DFT results

At the DFT-HSE06 level, Co-site Bi (BiCo) in L10 CoPt (site fraction 1/16) (remark: doubtful: the cells may be in different spin or electronic states, so their differences needn't come from the stated change) shows a density of states N(E) averaged over approximately E_F ± 0.4 eV of 0.335 states/eV per atom, a spin polarization near the Fermi level of -32.57 %, a total spin moment m_s of the cell of 36.88 Bohr magnetons and a maximum spin magnetic moment on a single atom of 2.424 Bohr magnetons.
At the DFT-r2SCAN level, neutral S on the Cu site (SCu) in CsCuS (Cmcm) (36 atoms per supercell) (remark: doubtful) shows a total spin moment m_s of the cell of 0.290 Bohr magnetons and a maximum spin magnetic moment on a single atom of 0.026 Bohr magnetons.
According to PBEsol+D3(BJ), a neutral H interstitial in NaSrLaF6 (P3) (27-atom cell) has a total spin moment m_s of the cell of 1 Bohr magnetons and a maximum spin magnetic moment on a single atom of 0.825 Bohr magnetons.
At the DFT-r2SCAN level, CsKSr2STe2 (Cm) shows an avg. distance from Cs to its 2 NNs of 3.488 Å and an avg. distance from K to its 2 NNs of 3.191 Å.
At the MS-B86bl level, the neutral Ge vacancy (VGe) in LaNiGe (P4/nmm) (24-atom supercell, elemental reference states) (remark: doubtful: it includes the strain energy of another functional's geometry) shows a formation energy E_f of 2.9 eV.
According to rVV10, a 2D form of InPbClI2 (Cmcm) (3 ML) has a conduction-band effective mass of 0.44 m0.
According to DFT-PBEsol, the (110) surface plane of Co2Pt2NiAl (P4mm) (film thickness 7.6 Å) has a net spin moment of 0.6 Bohr magnetons per atom.
According to DFT-r2SCAN, a neutral N vacancy (next to 3 Mo and 3 Nb) in Nb2MoCrN4 (Pm) (32-atom cell) has a density of states N(E) averaged over approximately E_F ± 0.4 eV of 0.314 states/eV per atom, a total spin moment m_s of the cell of 0.089 Bohr magnetons and a maximum spin magnetic moment on a single atom of 2.380 Bohr magnetons.
According to DFT-r2SCAN, the neutral Mo vacancy (VMo) (next to 2 C and 1 N) in Mo2Ru2CN (Pm) (36-atom supercell, elemental reference states) has a formation energy E_f of 2.5 eV.
At the rVV10 level, a neutral C vacancy in Y2CI2 (P-3m1) (45-atom cell, from the pure elements) (remark: doubtful) shows a formation energy E_f of 1.1 eV.
According to TPSS, ordered Cd0.6Hg0.4Se0.4Te0.6 (Cm) has a calculated energy separation between the highest filled and lowest empty states of 0.103 eV.
According to r2SCAN+SOC, Ta2CuPtPd12 (I4/mmm) has a calculated energy band gap of 0.0 eV.
According to DFT-r2SCAN, Ag-site Co (CoAg) in silver aluminium oxide (P6_3/mmc) (site fraction 1/8) has a total spin moment m_s of the cell of 2.002 Bohr magnetons and a maximum spin magnetic moment on a single atom of 2.033 Bohr magnetons.
At the DFT-PBEsol level, vanadium-site Ge (Ge_V) in cubic hafnium vanadate (Pa-3) (site fraction 1/8) shows a total spin moment m_s of the cell of 1 Bohr magnetons and a maximum spin magnetic moment on a single atom of 0.087 Bohr magnetons.
At the HISS level, La2SnO5 (Pbam) shows a bulk elastic modulus of 171 GPa.
At the r2SCAN+rVV10+SOC level, the (010) surface of LaInPo2 (Amm2) (8.9 Å film) (remark: doubtful: it includes the strain energy of another functional's geometry) shows a surface energy σ of 0.7 J m⁻².
At the DFT-r2SCAN level, W-site Mn (MnW) (14-fold site) in TaW7 (Pm-3) (7.14% Mn-doped) shows a density of states N(E) averaged over approximately E_F ± 0.4 eV of 0.507 states/eV per atom.
At the PET-MAD-S 1.6 (machine-learned potential) level, Hf-site Ta (TaHf) (site 2 of 2) in HfAs (R3m) (site fraction 1/14) shows an energy of substitution of 1.4 eV.
At the HISS+SOC level, the (110) surface plane of Cs2SiH6 (Fm-3m) (film thickness 11.8 Å) shows a calculated min. direct gap of 3.719 eV.
According to DFT-HSE06, Rh6Ni5 (P-1) (remark: doubtful) has a net spin moment of 0.9 Bohr magnetons per atom.
According to DFT-r2SCAN, Ti2Co5Cu (I4/mmm) (remark: doubtful) has an atomic volume of 12 Å³ per atom.
According to DFT-HSE06, the (100) surface of Mg2ZnS2Se (Cmc21) (11.9 Å film) has a calculated energy band gap of 3.8 eV.
At the PBEsol+U+SOC level, Rb2CdNiF6 (Fm-3m) (remark: not the ground state) shows a maximum spin magnetic moment on a single atom of 1.855 Bohr magnetons and a maximum absolute m_orb over all atomic sites of 0.196 Bohr magnetons.
According to r2SCAN+rVV10, Cu-site Au (AuCu) (site 1 of 2) in La3Cu2BiO8 (P4mm) (site fraction 1/4) (remark: doubtful) has a spin polarization near the Fermi level of -8.07 %.
At the DFT-PBEsol level, the (10-10) surface plane of Cs2ThI6 (P-3m1) (film thickness 14.5 Å) shows a calculated min. direct gap of 3.112 eV.
At the PET-OMat-S (machine-learned potential) level, a neutral N interstitial in Nb2SSe3 (P-6m2) (36-atom cell, from the pure elements) (remark: doubtful: it includes the strain energy of another functional's geometry) shows a formation energy E_f of 1.4 eV.
According to DFT-HSE06, LiFeTi2O6 (R3) (remark: not the ground state) has a formation energy of -2.7 eV atom⁻¹.
According to DD-RSH-CAM, O-site Cl (ClO) (site 3 of 4) in SrZrGe2O7 (C2) (site fraction 1/21) has a calculated maximum gap around the Fermi energy of 3.445 eV, a calculated energy separation between the highest filled and lowest empty states of 3.300 eV, a total spin moment m_s of the cell of 1 Bohr magnetons and a maximum spin magnetic moment on a single atom of 0.301 Bohr magnetons.
At the DFT (LDA) level, the (010) surface plane of CaSn2Se3 (C2/m) (film thickness 19.0 Å) shows an ionisation energy of 5.1 eV.
According to DD-r2SCANH, Si substituting for S (site 2 of 3) in Ag3PS4 (Pmn21) (1 in 16) (remark: doubtful) has a calculated maximum gap around the Fermi energy of 0.900 eV. As measured, undoped Ag3PS4 (Pmn21) has a band gap of 2.43 eV (powder, diffuse reflectance).
According to DFT-PBEsol, neutral Mg on the Zn site (MgZn) in ordered Mg0.5Zn0.5Rh (P4/mmm) (32 atoms per supercell) has a density of states N(E) averaged over approximately E_F ± 0.4 eV of 0.840 states/eV per atom.
According to vdW-DF3-opt2, a (101) surface slab of Ti2Ni (slab thickness ca. 14 Å, Miller indices {310} in the underlying cubic lattice, Nb substitution at the outermost Ti positions) has a density of states N(E) averaged over approximately E_F ± 0.2 eV of 0.925 states/eV per atom.